PbMnCdF6 (P312) | PBEsol+U | calculated energy gap 2.54 eV
Rb2CaCl2Br2 (I4/mmm) | HSE | calculated energy gap 5.79 eV
YFe4Cu3O12 (Im-3), spins tetrahedral | GGA-PBEsol | calculated energy gap 0.00 eV
CoNiGe2Si2 (R3m), at 7.5 GPa | GGA-PBEsol | calculated energy gap 0.00 eV
C16H22O8 (P-1) | LDA | calculated energy gap 2.56 eV
Sr2PtNiO6 (R-3), -1% biaxial strain in the (11-20) plane | HSE | calculated energy gap 0.59 eV
Fe2Co2Al (R-3m) | HSE | calculated energy gap 0.00 eV
GaAl4PAs4 (R3m) | HSE | calculated energy gap 1.96 eV
ordered CdSe0.5S0.25Te0.25 (P1), P1 order with 60% unlike pairs | r²SCAN | calculated energy gap 0.93 eV
Zn9Se8 (Fm-3m), on the lattice of Co9Se8 | GGA-PBEsol | calculated energy gap 0.00 eV
CaScMg4Cu4 (P-1) | HSE12s | calculated energy gap 0.00 eV
1T-PdSe2 (P-3m1), +1% uniaxial strain along [1-100] | WC | calculated energy gap 0.00 eV [experiment: unstrained PdSe2 (layered pentagonal, Pbca): band gap 0.49 eV (300 K, photoconductor spectral response)]
MgAg2SnTe3Se (Amm2), Cm order with 42% unlike pairs | PBE0 | calculated energy gap 1.20 eV
ordered Hf1.5Zr0.5C (C2/m) | OFR2 | calculated energy gap 0.00 eV
Cd3HgSeS3 (Imm2) | GW (G₀W₀@r²SCAN) | calculated energy gap 1.20 eV
NaAg2InCl6 (R3) | DD-PBE0 | calculated energy gap 4.09 eV